Pd4PtNiMg6 [I4/mmm], uniaxial strain ∥ [001]: +0.8% by MACE-MPA-0 (machine-learned potential) (remark: doubtful: it relaxed to a cell whose proportions differ from the given one's by over 8%) => cell volume per atom 15.8 Å³/atom
InGaS2 [R3m] by r2SCAN => cell volume per atom 22.9 Å³/atom
WV2 [I4/mmm] by PBEsol => cell volume per atom 13.8 Å³/atom
C40 MoSi2, (10-10) in-plane biaxial strain of -2.4% by HSE06 => cell volume per atom 12.7 Å³/atom [lab value: unstrained MoSi2 (I4/mmm): volume 13.42 Å³/atom (diffraction)]
Al8Pt3Hg [Pm-3m] by OFR2 => cell volume per atom 17.7 Å³/atom
GaTiN2 [R3m] by PET-OMat-S (machine-learned potential) => cell volume per atom 12.1 Å³/atom
Sn2AuNi [P-3m1] by PET-OMat-S (machine-learned potential) => cell volume per atom 20.2 Å³/atom
K2PbHfTe4 [P2/m] by AM05 => cell volume per atom 34.8 Å³/atom